Computed values

carlinite (dithallium sulfide) by SCAN → calculated band gap 1.02 eV [measured: band gap = 1.12 eV (anti-CdI2-type superstructure, optical absorption)]